C11b PdTi2, (100)-plane biaxial strain: -1.5%; DFT-PBEsol; volume 15.3 Å³/atom; vs expt.: unstrained PdTi2 (I4/mmm): volume = 16.00 Å³/atom (diffraction)
trigonal ordered HgS0.5Te0.5 (space group P3m1); DFT-r2SCAN (remark: without LO-TO splitting); top zone-centre optical mode 265 cm⁻¹
monoclinic AcLuO2Se (space group C2/m); MACE-MPA-0+D3(BJ) (machine-learned potential); elastic Debye temperature θD 278.9 K
hexagonal Al3CuGe2Sc3 (space group P-62m); PET-OMAD-S (machine-learned potential) (remark: without LO-TO splitting); top zone-centre optical mode 349 cm⁻¹
orthorhombic GeHfO8Pb2 (space group Cmm2); LMBJ; hole eff. mass (directional harmonic avg.) 2.389 m0
BaSrPtO3 (space group C2/m); DFT-HSE06 (remark: doubtful); conduction-band effective mass 0.34 m0
Ti2RuAgAl2 (space group P-6m2); DFT-PBEsol; bulk resistivity × MFP, basal plane 16.32 10⁻¹⁶ Ω m²; out-of-plane (c-axis) ρλ product 10.73 10⁻¹⁶ Ω m²; VRH Poisson's ratio 0.356; aggregate compressional wave velocity VP 5.675 km s⁻¹; transverse sound velocity vt of the polycrystalline aggregate 2.686 km s⁻¹; elastic Debye temperature θD 363.5 K
tetragonal TaW (space group P4/nmm); DFT-HSE06 (remark: doubtful: it includes the strain energy of another functional's geometry); E_form -0.09 eV per atom
B2 PdCu (space group Pm-3m), at 12 GPa; MS-B86bl; volume 12.4 Å³/atom; vs expt.: PdCu (Pm-3m) at ambient pressure: volume = 13.34 Å³/atom (diffraction)
cubic TaTiW2 (space group F-43m); DFT-r2SCAN; calculated band-gap energy 0.00 eV
tetragonal BaNaP (space group P4/nmm); DFT (LDA); volume 26.7 Å³/atom; vs expt.: BaNaP (P-62m): volume = 28.37 Å³/atom (diffraction)
KTaF6 (space group R-3m); DFT-r2SCAN; E_form -3.51 eV per atom
monoclinic CoIr2V3 (space group C2/m); DFT-HSE06; E_form -0.33 eV per atom
Na2LiAc3Sb3H3 (space group R32); DFT-PBEsol; density 6.957 g/cm^3; mean NN distance 2.446 angstrom; lattice parameter a 8.180 angstrom; unit-cell edge length c 13.62 angstrom; avg. NN distance (Li) 2.192 angstrom; avg. NN distance (Na) 2.266 angstrom
tetragonal Li3SbSe4 (space group I-42m); DFT-r2SCAN; wavenumber of the lowest-lying optical phonon at the Brillouin zone centre (negative if imaginary) 58.87 cm⁻¹
tetragonal HfInZr (space group I4mm); DFT-r2SCAN; electronic DOS in a window of about ±0.2 eV centered on the Fermi energy 0.918 states/eV per atom; mean carrier speed at the Fermi energy 3.862 10⁵ m/s; polarization-averaged intraband plasma energy 4.657 eV; in-plane Drude plasma frequency 5.020 eV; c-axis Drude plasma frequency 3.828 eV; direction-averaged ρλ 10.63 10⁻¹⁶ Ω m²